DFT results

## YTaO4 (space group I-4m2), on the lattice of ScTaO4
r2SCAN meta-GGA results
calculated energy gap: 3.2 eV
observed: unstrained YTaO4 (phase not stated): optical gap = 5.2 eV (luminescence excitation spectrum)

## Co2As2O7 (space group C2/m, No. 12), at 15 GPa
HSE06 hybrid DFT results
remark: doubtful: the run may have ended in a false, metastable or unconverged electronic or spin state
calculated energy gap: 3.7 eV

## CdVO3 (space group Cmcm, No. 63)
PBEsol+DMFT results
calculated energy gap: 1.4 eV

## MgAg2GeO4 (space group I-4, No. 82)
HISS results
calculated energy gap: 2.9 eV

## Ba5In (space group P4/mmm)
HSE12 results
calculated energy gap: 0.0 eV

## monoclinic ZrO2, -3.6% uniaxial strain along [010]
AM05 results
calculated energy gap: 3.9 eV
observed: unstrained ZrO2 (P21/c): band gap = 5.5 eV

## baddeleyite-type HfO2, +3.38% shear strain between [001] and [010]
HSE06 hybrid DFT results
calculated energy gap: 5.6 eV
observed: unstrained HfO2 (P21/c): band gap = 5.9 eV

## Zr4CN3 (space group I4/mmm)
HSE06 hybrid DFT results
calculated energy gap: 0.0 eV

## Mg2SiGeBi4 (space group I-4, No. 82), on the lattice of Mg2SiGeSb4
HSE06 hybrid DFT results
calculated energy gap: 0.3 eV

## Cu2AgAu (space group P2/m, No. 10)
HSE06 hybrid DFT results
calculated energy gap: 0.0 eV

## CaAu5 (space group F-43m, No. 216)
HSE06 hybrid DFT results
calculated energy gap: 0.0 eV
observed: band gap = 0 eV (AuBe5 type, a metal, no gap)

## KAg2RhF6 (space group R-3), on the lattice of RbAg2RhF6
DFT-LDA results
calculated energy gap: 1.1 eV

## Zn2PN3 (space group Cmc21, No. 36), -1% biaxial strain in the (010) plane
B1WC results
calculated energy gap: 4.1 eV
observed: unstrained Zn2PN3 (Cmc21): band gap = 3.7 eV (powder, diffuse reflectance)

## Li2HgSnSeTe3 (space group Cm, No. 8), +1.6% uniaxial strain along [010]
evGW@r2SCAN results
calculated energy gap: 1.5 eV

## H2GaBr5 (space group P1)
HSE06+D3(BJ) results
calculated energy gap: 4.7 eV

## Cd6ZnSe3Te4 (space group R3m, No. 160)
HSEsol results
calculated energy gap: 1.0 eV

## Ag2Al (space group Cmcm, No. 63)
SOGGA results
calculated energy gap: 0.0 eV

## Ba2PtAu (space group Amm2, No. 38), at 6 GPa
HSE12s results
calculated energy gap: 0.0 eV

## SrAg (space group Pm-3m, No. 221), on the lattice of SrMg
HSE06 hybrid DFT results
calculated energy gap: 0.0 eV

## AuLi2Zn (space group F-43m, No. 216)
HSEsol results
calculated energy gap: 0.0 eV

## Al2B (space group P-3m1, No. 164)
HISS results
calculated energy gap: 0.0 eV

## AgIn3Sb2Te2 (space group P-4m2, No. 115), +2% biaxial strain in the (001) plane
HISS+SOC results
calculated energy gap: 0.4 eV

## Al4Se3S3 (space group Cm, No. 8)
revPBE0 results
calculated energy gap: 3.1 eV

## VW3N4 (space group Amm2, No. 38), on the lattice of TaW3N4
HSE06 hybrid DFT results
calculated energy gap: 0.0 eV